| crystal | space group | system | experimental value | functional | remark | result |
|---|---|---|---|---|---|---|
| tetragonal Li2VGeO5 | P4/nmm | - | a = 6.519, c = 4.509 Å (single crystal, 298 K, single-crystal X-ray diffraction) | r2SCAN | - | a-axis lattice constant 6.503 angstrom; lattice parameter c 4.512 angstrom |
| cubic Al (aluminum) | P4_132 | (001) facet, 10.4 Å thick | Al (fcc, Fm-3m): work function = 4.41 eV ((001) face) | HSE06 | - | work function φ 4.1 eV |
| Zr3NbPd2 | - | slab model of the (110) surface, parent-cubic {110} orientation, thickness of about 10 Å, with replacement of the outermost palladium by nickel | - | HISS | - | work function φ 3.9 eV |
| (010) monoclinic ordered Sc0.5Ga0.5N surface | Cm | 6.7 Å thick | - | r2SCAN | - | electron affinity 2.3 eV |
| MgCd4S3TeSe | Pm | - | - | GLLB-SC | - | direction-averaged hole mass m_h (harmonic mean) 0.416 m0 |
| γ′-gallium selenide | - | freestanding sheet, 2L | GaSe (trilayer, P-6m2): band gap = 2.3 eV (few layers, film, 3 layers, scanning tunnelling spectroscopy) | rev-vdW-DF2 | - | computed E_gap 1.2 eV |
| monoclinic Ba4SiGeO8 | Pm | - | - | r2SCAN | - | mean atomic volume 18 Å^3/atom |
| orthorhombic Ag2FeSnSeS3 | Pmn2_1 | - | - | PBEsol | not the ground state | mean bond length at the S site for 4-fold coordination 2.429 angstrom |
| TaNbNiSi2 | Cm | - | - | r2SCAN | - | computed E_gap 0.0 eV |
| rhombohedral Nb2Cr3Al | R-3m | Cd substituting for Al, sublattice concentration 1/4 | - | r2SCAN+rVV10 | - | substitution energy E_sub 2.5 eV |
| trigonal InB2P2As | P3m1 | Sb substituting for As, sublattice concentration 1/4 | - | LDA | doubtful: it includes the strain energy of another functional's geometry | substitution energy E_sub 0.8 eV |
| trigonal TaMoS2Se2 | P3m1 | Sb substituting for Se (site 1 of 4), sublattice concentration 1/12 | - | LDA | doubtful: it includes the strain energy of another functional's geometry | substitution energy E_sub 1.9 eV |
| tetragonal Zr4NiSn | P4/mcc | Sb substituting for Sn, sublattice concentration 1/4 | - | PBEsol | - | electronic density of states near the Fermi level (within about 0.4 eV) 1.130 states/eV per atom |
| Fe2Co3Pd3 | P-4m2 | Ru substituting for Co (next to 2 Co, 4 Fe and 6 Pd), 1 in 12 | - | PBEsol | - | a-axis lattice constant 3.703 angstrom; lattice parameter c 7.285 angstrom; average bond length at the dopant site (12 nearest neighbors) 2.630 angstrom; change in average atomic volume 0.844 % |
| tetragonal Ta2Nb2Mn | I4/mmm | - | - | vdW-DF-cx | doubtful: it includes the strain energy of another functional's geometry | heat of formation -0.1 eV/atom |
| tetragonal Nb2VAu | P4/mmm | - | - | MACE-MPA-0 (machine-learned potential) | - | K_0 145 GPa |
| Cs2Li3GaO4 | Ibam | Na substituting for Li (site 2 of 2), 1 in 12 | - | HSE06 | doubtful: it includes the strain energy of another functional's geometry | substitution energy E_sub 1.2 eV |
| monoclinic La3ScNi8 | Cm | neutral La-site vacancy (next to 4 La and 12 Ni), supercell of 36 atoms | - | r2SCAN | - | average outward relaxation of the first-neighbor shell around the defect -0.080 angstrom; maximum host-atom displacement 0.646 angstrom |
| Pd2Bi | Cmc21 | (010) surface, 18.2 Å film | - | r2SCAN | - | work function φ 4.3 eV |
| (010) monoclinic Pb2HgS3 surface | C2/m | 14.8 Å thick | - | mTASK | - | ionisation energy 5.0 eV |
| CaPd2GaGe | P4/nmm | - | - | vdW-DF-cx | doubtful: it includes the strain energy of another functional's geometry | heat of formation -0.7 eV/atom |
| monoclinic VSn2Se6 | C2/m | freestanding sheet, 2L | - | r2SCAN+D3(BJ) | - | largest single-site spin moment (m_max) 1.327 μB |
| MoRu2Ni2 | I4mm | (110) surface, 3.7 Å film | - | r2SCAN | - | average nearest-neighbor distance 2.429 angstrom; slab thickness between the outermost nuclei 1.801 angstrom; min. internuclear distance 2.350 angstrom |
| MgBe2N2 | P-3m1 | (10-11) surface, 9.1 Å film | - | r2SCAN | - | surface energy γ 1.2 J/m2 |
| orthorhombic LaUW2B8 | Amm2 | - | - | PBEsol+SOC | - | electronic density of states near the Fermi level (within about 0.4 eV) 0.517 states/eV per atom; largest single-site spin moment (m_max) 0.313 μB; highest atom-resolved orbital moment m_L in absolute value 0.520 μB; enthalpy of mixing ΔH_mix from the Cmmm end members UWB4 and LaWB4 18.43 meV atom⁻¹ |
| LiLa2FeO6 | R-3 | Sc substituting for La, 1 in 8 | - | HSE06 | not the ground state; doubtful: it includes the strain energy of another functional's geometry | substitution energy E_sub 1.3 eV |
| HCoOCl | P63mc | (11-20) surface, 4.9 Å film | - | r2SCAN+rVV10 | - | largest single-site spin moment (m_max) 2.540 μB |
| orthorhombic TaRuCu2Pt2 | Imm2 | - | - | PBEsol | - | mean bond length at the Pt site for 6-fold coordination 2.519 angstrom |
| cubic Fe13Ge3 | Pm-3m | - | - | PBEsol | - | electronic density of states near the Fermi level (within about 0.4 eV) 0.971 states/eV per atom; spin polarization around the Fermi energy -3.77 %; largest single-site spin moment (m_max) 2.431 μB |
| monoclinic MoWS2Se2 | P2/m | - | - | GFN1-xTB (tight binding) | doubtful | direction-averaged hole mass m_h (harmonic mean) 2.026 m0 |
| Pt3TeSe5 | Cm | - | - | r2SCAN+D3(BJ) | - | heat of formation -0.4 eV/atom |
| orthorhombic Pb5CdSe3Te3 | Pmm2 | neutral Te-site vacancy (site 3 of 3), supercell of 24 atoms | - | r2SCAN | - | computed largest spacing between adjacent energy levels near the Fermi level 0.291 eV; computed HOMO-LUMO gap 0.000 eV |